First-principles data

* Cr1 N3 Ti2 [C2/m]: r2SCAN largest atomic moment 2.17 μB, magnetisation 0.00 T, size of the spin polarisation at Fermi level 0.00 %, lead of parallel spins over the best other order -9 meV per magnetic atom
* Fe3 H22 Mg4 Mn4 [P-43m]: r2SCAN largest atomic moment 3.96 μB, magnetisation 0.00 T, lead of parallel spins over the best other order -87.5 meV per magnetic atom
* Ni1 O1 [I4/m]: r²SCAN+U largest atomic moment 1.58 μB, magnetisation 0.00 T, lead of parallel spins over the best other order -68 meV per magnetic atom [measured: Ni1 O1 (rock salt, Fm-3m): ordered moment 1.8 μB (for Ni, approximate)]
* Cr1 Cu1 O4 [P-1]: r²SCAN+U+rVV10 largest atomic moment 0.70 μB, magnetisation 0.00 T, lead of parallel spins over the best other order -18.4 meV per magnetic atom
* Sr2CoWO6 [P21/c]: r²SCAN+U largest atomic moment 2.62 μB, magnetisation 0.00 T, lead of parallel spins over the best other order -8 meV per magnetic atom [measured: ordered moment 2.35 μB (powder, for Co, 4 K, neutron diffraction)]
* Ca3Bi2Fe2O9 [Cmc21]: r2SCAN largest atomic moment 3.60 μB, magnetisation 0.00 T, lead of parallel spins over the best other order -353 meV per magnetic atom
* Co5Ni3Pt7 [Cmmm]: r2SCAN (remark: the magnetic order is undecided) largest atomic moment 2.21 μB, magnetisation 0.90 T, size of the spin polarisation at Fermi level 63 %, lead of parallel spins over the best other order 1 meV per magnetic atom
* O10 Pb3 Ru3 [P-3m1]: r2SCAN largest atomic moment 1.13 μB, magnetisation 0.00 T, size of the spin polarisation at Fermi level 0.00 %
* SrCoAl2 [Cmcm]: r2SCAN largest atomic moment 0.70 μB, magnetisation 0.00 T, size of the spin polarisation at Fermi level 0.00 %, lead of parallel spins over the best other order -8 meV per magnetic atom
* B2 Ni7 Yb3 [P63/mmc]: r2SCAN largest atomic moment 0.32 μB, magnetisation 0.00 T, size of the spin polarisation at Fermi level 0.00 %
* Cu3 O4 Tl1 [P4/mmm]: r²SCAN+U+rVV10 largest atomic moment 0.62 μB, magnetisation 0.00 T, size of the spin polarisation at Fermi level 0.00 %, lead of parallel spins over the best other order -189 meV per magnetic atom
* Ba4 F20 Nb3 [Cc]: r2SCAN (remark: the magnetic order is undecided) largest atomic moment 0.51 μB, magnetisation 0.08 T, lead of parallel spins over the best other order 0.0 meV per magnetic atom
* Bi3MnGe2O11 [Pnnn]: r2SCAN largest atomic moment 2.38 μB, magnetisation 0.00 T, lead of parallel spins over the best other order -7 meV per magnetic atom
* Mo2O3 [Pbca]: r²SCAN+U largest atomic moment 1.71 μB, magnetisation 0.00 T
* Co1 Pt1 [R-3m]: r2SCAN largest atomic moment 2.10 μB, magnetisation 0.97 T, size of the spin polarisation at Fermi level 55 %, lead of parallel spins over the best other order 12.2 meV per magnetic atom [measured: Co1 Pt1 (L1_0, P4/mmm): saturation magnetisation 1.01 T; Co1 Pt1 (P4/mmm): ordered moment 1.7 μB (powder, for Co, neutron diffraction)]
* CrRhO3 [R-3]: r²SCAN+U largest atomic moment 2.40 μB, magnetisation 0.00 T, lead of parallel spins over the best other order -18 meV per magnetic atom
* Ga31 Hf1 Sb32 [P-43m]: r²SCAN+rVV10 (remark: the magnetic order is undecided) largest atomic moment 0.37 μB, magnetisation 0.01 T, lead of parallel spins over the best other order 1 meV per magnetic atom
* Al10 Gd12 Mg3 O48 Si6 [R-3]: r2SCAN (remark: the magnetic order is undecided) largest atomic moment 6.87 μB, magnetisation 0.00 T, lead of parallel spins over the best other order -1 meV per magnetic atom
* Co12PdCu2 [C2/m]: r2SCAN (remark: the magnetic order is undecided) largest atomic moment 1.96 μB, magnetisation 1.54 T, size of the spin polarisation at Fermi level 59 %, lead of parallel spins over the best other order 0.0 meV per magnetic atom
* C3 Lu2 Y2 [Cmmm]: r²SCAN+rVV10 (remark: the magnetic order is undecided) largest atomic moment 0.05 μB, magnetisation 0.08 T, size of the spin polarisation at Fermi level 46 %
* Dy3Ni13B2 [P6/mmm]: r2SCAN (remark: 4f moments left out; the magnetic order is undecided) largest atomic moment 0.49 μB, magnetisation 0.00 T, size of the spin polarisation at Fermi level 0.00 %, lead of parallel spins over the best other order -2 meV per magnetic atom
* Au1 Br28 C15 Hf30 Sb1 Te1 [Cm]: r2SCAN (remark: the magnetic order is undecided) largest atomic moment 0.60 μB, magnetisation 0.01 T, size of the spin polarisation at Fermi level 4 %, lead of parallel spins over the best other order 0.0 meV per magnetic atom
* Bi5 O12 Ru2 [C2/m]: r2SCAN largest atomic moment 1.24 μB, magnetisation 0.00 T, lead of parallel spins over the best other order -76 meV per magnetic atom
* Mg1 Ni2 O5 [Cmcm]: r2SCAN (remark: the magnetic order is undecided) largest atomic moment 1.16 μB, magnetisation 0.00 T, size of the spin polarisation at Fermi level 0.00 %, lead of parallel spins over the best other order -1 meV per magnetic atom
* Fe1 Hf1 P1 [Pnma]: r2SCAN (remark: the magnetic order is undecided) largest atomic moment 1.29 μB, magnetisation 0.00 T, size of the spin polarisation at Fermi level 0.00 %, lead of parallel spins over the best other order -3 meV per magnetic atom
* Ba3ScPt2Zn2O3 [P4/nmm]: r2SCAN (remark: the magnetic order is undecided) largest atomic moment 0.04 μB, magnetisation 0.03 T, size of the spin polarisation at Fermi level 40 %
* CuSc15O24 [R-3]: r2SCAN (remark: the magnetic order is undecided) largest atomic moment 1.00 μB, magnetisation 0.05 T
* FeNi2 [P2/m]: r2SCAN largest atomic moment 3.01 μB, magnetisation 1.51 T, size of the spin polarisation at Fermi level 58 %, lead of parallel spins over the best other order 13 meV per magnetic atom [measured: FeNi2 (alloy, Fm-3m): saturation moment per atom 1.444 μB (2 K, SQUID)]
* ScMoAs22Te12Se24 [Pm]: r²SCAN+rVV10 largest atomic moment 1.98 μB, magnetisation 0.00 T, lead of parallel spins over the best other order -4 meV per magnetic atom
* O5 Ru1 Sr2 [Pnma]: r2SCAN largest atomic moment 0.93 μB, magnetisation 0.00 T, lead of parallel spins over the best other order -21 meV per magnetic atom
* Ag1 Ba1 O8 S2 [C2/m]: r2SCAN largest atomic moment 0.48 μB, magnetisation 0.00 T, lead of parallel spins over the best other order -31 meV per magnetic atom
* Co5 Ga1 Si2 Zn2 [P4mm]: r2SCAN largest atomic moment 0.67 μB, magnetisation 0.00 T, size of the spin polarisation at Fermi level 0.00 %, lead of parallel spins over the best other order -13 meV per magnetic atom